According to DFT (PBE), NaFeP2S7 in No. 5 has a maximum site-projected spin moment of 0.960 μB.

Measurements on NiPS3 (C2/m) find an ordered moment of 1.05 μB (monoclinic layered honeycomb, for Ni, quoted from earlier experiment). According to optB88-vdW, nickel phosphorus trisulfide in No. 12 has a maximum site-projected spin moment of 1.056 μB.

As measured, unstrained MnBr2 (trigonal, P-3m1) has an ordered moment of 5 μB (for Mn, 1.35 K). According to DFT-LDA, manganese(II) bromide in No. 12 (under biaxial strain of +1.6% in the (001) plane) has a maximum site-projected spin moment of 4.750 μB.

According to DFT (PBEsol), TiTaO4 in No. 65 (remark: doubtful) has a maximum site-projected spin moment of 0.394 μB.

At the HSE06 hybrid DFT level, AgCrSeTe in No. 160 shows a maximum site-projected spin moment of 3.286 μB.

According to HSE06 hybrid DFT, a 2D slab of chromium ditelluride has a maximum site-projected spin moment of 3.223 μB.

When MnTe (NiAs type, P63/mmc) is measured, the ordered moment is 5 μB (for Mn). At the r2SCAN meta-GGA level, MnTe in R-3m shows a maximum site-projected spin moment of 4.239 μB.

At the r2SCAN meta-GGA level, CoGaAl2O6 in R3 shows a maximum site-projected spin moment of 0.000 μB.

At the DFT-LDA level, Ti3VO8 in No. 115 ([001] axis strained by +3%, remaining dimensions unchanged) shows a maximum site-projected spin moment of 1.047 μB.

At the DFT (PBE) level, CuCr4AlTe8 in No. 216 (uniaxial strain ∥ [110]: -2.4%) shows a maximum site-projected spin moment of 2.952 μB, a strain energy of 2.660 meV per atom and a uniaxial normal stress (compression negative) of -1.318 GPa.

At the rSCAN level, a 2D slab of iron thiogallate (both in-plane lattice constants changed by +2.25%) shows a maximum site-projected spin moment of 3.421 μB.

At the HSE06 hybrid DFT level, ZnMnTe2 in No. 47 (under biaxial strain of +2.25% in the (010) plane) shows a maximum site-projected spin moment of 4.384 μB.